Calculated properties

[PET-OMat-S (machine-learned potential)] CaWMnP2 (I-4m2), +1% uniaxial strain along [100]: cell volume per atom = 17.6 Å³ per atom
[DD-RSH-CAM] monoclinic lithium orthovanadate (Li3VO4) (C2/m), in the unit cell of Li3NbO4: calculated E_gap = 3.44 eV [experimental value: unstrained Li3VO4 (Pmn21): optical gap 3.87 eV (single crystal, UV-visible transmission edge)]